Q: What does PBEsol give for NaSr2InI2Br4 (P1, No. 1)?
A: The polycrystalline longitudinal elastic wave velocity vl is 2.475 km/s, the shear sound speed (polycrystalline) is 1.106 km/s and the Debye temperature (elastic) is 110.5 K.

Task: estimate the PET-OMat-S (machine-learned potential) result for L12-ordered CoPt3 (ε_biax = +3% in the (001) plane).
Answer: atomic volume 15.0 Å³/atom
When unstrained CoPt3 (Pm-3m) is measured, the volume is 14.06 Å³/atom (diffraction).